Calculated properties

Compound & Symmetry & Case & Theory & Remark & Result & lab value \\
\hline
cubic TiPdZn2 & F-43m, cubic & neutral Zn vacancy (next to 4 Pd and 4 Zn), 32 atoms per supercell & WC & - & density of states within about 0.4 eV of the Fermi level 0.553 states/eV per atom & - \\
orthorhombic Rb2CdSn & Cmcm, orthorhombic & neutral Sn vacancy, relative to the pure elements, supercell of 32 atoms & DFT (PBEsol) & doubtful & formation energy 1.57 eV & - \\
Sc6ReO12 & R-3 & (11-20) surface, 9.2 Å film & SevenNet-0 (machine-learned potential) & - & surface energy 1.01 J/m2 & - \\
tetragonal CaRuRhC2 & I-4m2, tetragonal & (100)-oriented surface, 3.7 Å thin film & r2SCAN+SOC & - & surface energy 1.31 J/m2 & - \\
tetragonal Pd2Au2Bi & P4/mbm, tetragonal & In replacing Au, 1 out of 12 & HSE06 hybrid DFT & - & density of states within about 0.4 eV of the Fermi level 0.321 states/eV per atom & - \\
monoclinic FeCr2Se4 & C2/m, monoclinic & (110)-oriented surface, 6.8 Å thin film & DFT-LDA & - & density of states within about 0.2 eV of the Fermi level 0.885 states/eV per atom; spin polarisation near the Fermi level -8.47 %; largest spin moment on one atom 3.210 μB & - \\
cubic SrReF6 & Fm-3m, cubic & - & DFT-LDA & doubtful: it includes the strain energy of another functional's geometry & formation energy -2.96 eV/atom & - \\
YbMgSn & P31m & In substituting for Sn (next to 3 Mg and 6 Yb), 1 in 9 & HSE06 hybrid DFT & doubtful: it includes the strain energy of another functional's geometry & substitution energy 0.94 eV & - \\
Y6GaAs2 & - & (10-10)-cut slab, ~14 Å thick, indexed on the ordered crystal's axes, outermost Y replaced by La & HSE06 hybrid DFT & - & work function 2.73 eV & - \\
La4BiP2Te & P2/m & - & r2SCAN meta-GGA & - & lattice constant a 7.669 Å; lattice constant b 4.430 Å; lattice constant c 7.833 Å; density 6.298 g/cm³; mean distance to the nearest neighbour 3.096 Å; mean distance from P to its 6 nearest neighbours 3.041 Å & - \\
KTe & P-62m & Sr substituting for K (site 1 of 2), 1 in 18 & PET-OMat-S (machine-learned potential) & - & substitution energy -1.30 eV & - \\
Ti5Co3 & P4/mmm & Mn substituting for Ti (site 1 of 3), 1 in 20 & r2SCAN meta-GGA & doubtful & density of states within about 0.4 eV of the Fermi level 0.741 states/eV per atom; spin polarisation near the Fermi level 16.63 %; net spin moment of the cell 11.09 μB; largest spin moment on one atom 3.609 μB & - \\
rhombohedral ScIn2CrS6 & R3, rhombohedral & neutral Cr-on-Sc antisite defect, relative to the pure elements, supercell of 40 atoms & DFT (PBEsol) & - & formation energy 3.39 eV & - \\
CuIn3As2Te2 & P-4m2 & - & HSE06 hybrid DFT & - & calculated widest gap near the Fermi level 0.492 eV; calculated gap between filled and empty levels 0.492 eV & - \\
tetragonal Ni5Cu & P4/mmm, tetragonal & (101)-oriented surface, 9.6 Å thin film & r2SCAN meta-GGA & - & net magnetic moment 0.59 μB/atom & - \\
orthorhombic MgY2S4 & Cmc21, orthorhombic & neutral native S interstitial, relative to the pure elements, supercell of 42 atoms & HSE06 hybrid DFT & doubtful: it includes the strain energy of another functional's geometry & formation energy 1.53 eV & - \\
orthorhombic ordered Zr1.5Ti1.5Au & Pmm2, orthorhombic & neutral Zr-on-Au antisite defect (site 1 of 2), 32 atoms per supercell & r2SCAN meta-GGA & - & density of states within about 0.4 eV of the Fermi level 1.096 states/eV per atom & - \\
hexagonal Mg2FeGa3 & P63/mmc, hexagonal & - & DFT (PBEsol) & - & lowest optical phonon at the zone centre (negative if imaginary) 59.69 cm⁻¹ & - \\
tetragonal ordered TiTa0.5Nb0.5N2 & I4/mmm, tetragonal & C replacing N (next to 1 Nb, 1 Ta and 4 Ti), 1 out of 20 & r2SCAN+SOC & - & density of states within about 0.4 eV of the Fermi level 0.412 states/eV per atom & - \\
monoclinic MnCoNi6 & C2/m, monoclinic & neutral Co vacancy, 32 atoms per supercell & r2SCAN meta-GGA & - & density of states within about 0.4 eV of the Fermi level 0.864 states/eV per atom; spin polarisation near the Fermi level -64.22 %; net spin moment of the cell 37.45 μB; largest spin moment on one atom 3.624 μB & - \\
tetragonal ScCo2In & P4/mmm, tetragonal & neutral In-on-Sc antisite defect, 32 atoms per supercell & HSE06 hybrid DFT & - & density of states within about 0.4 eV of the Fermi level 0.248 states/eV per atom & - \\
trigonal Mn2Ga2Se5 & P-3m1, trigonal & - & SevenNet-0 (machine-learned potential) & not the ground state; doubtful: it includes the strain energy of another functional's geometry & formation energy -0.51 eV/atom & - \\
trigonal Zr2Ge & P31m, trigonal & neutral Ge vacancy (site 2 of 2), 27-atom cell, Ge-rich growth conditions & AM05 & doubtful: it includes the strain energy of another functional's geometry & formation energy 4.08 eV & - \\
rhombohedral ordered In0.6Ga0.4As0.8Sb0.2 & R3m, rhombohedral & (11-20)-oriented surface, 6.4 Å thin film & DFT-LDA & - & calculated smallest direct gap 0.554 eV & - \\
orthorhombic Cs2Pt2NiSe4 & Fmmm, orthorhombic & - & r2SCAN+rVV10 & - & formation energy -0.81 eV/atom & - \\
tetragonal Ti3In & I4/mmm, tetragonal & (100)-oriented surface, 8.0 Å thin film & DFT (PBEsol) & - & surface energy 1.83 J/m2 & - \\
tetragonal PdCuIn4 & I422, tetragonal & (100)-oriented surface, 6.6 Å thin film & HSE06 hybrid DFT & doubtful & work function 4.12 eV & - \\
BiSBr & P21/m & sheet, 1 layer & HSE06+D3 & - & calculated band gap 2.38 eV & bulk BiSBr (Pnma): optical gap 1.96 eV (optical absorption) \\
orthorhombic TiW2MoAl12 & Pmm2, orthorhombic & neutral Al vacancy (site 7 of 8), relative to the pure elements, supercell of 32 atoms & HSE06 hybrid DFT & doubtful: it includes the strain energy of another functional's geometry & formation energy 0.95 eV & - \\
GeI2 & P63mc & sheet, 1 layer & rev-vdW-DF2 & - & ionization energy 5.88 eV & - \\
Ti3Ru2NiGa2Al & Amm2 & - & r2SCAN meta-GGA & - & reflectance at 589 nm 58.77 %; refractive index at 589 nm 4.060; extinction coefficient at 589 nm 3.713; refractive index at 193 nm 1.342; extinction coefficient at 193 nm 2.147 & - \\
orthorhombic strontium orthostannate (Sr2SnO4) & Cmce, orthorhombic & (110)-oriented surface, 13.0 Å thin film & HSE06 hybrid DFT & - & calculated band gap 4.00 eV & bulk Sr2SnO4 (Cmce): optical gap 4.6 eV (roughly, at an unstated temperature, by optical absorption) \\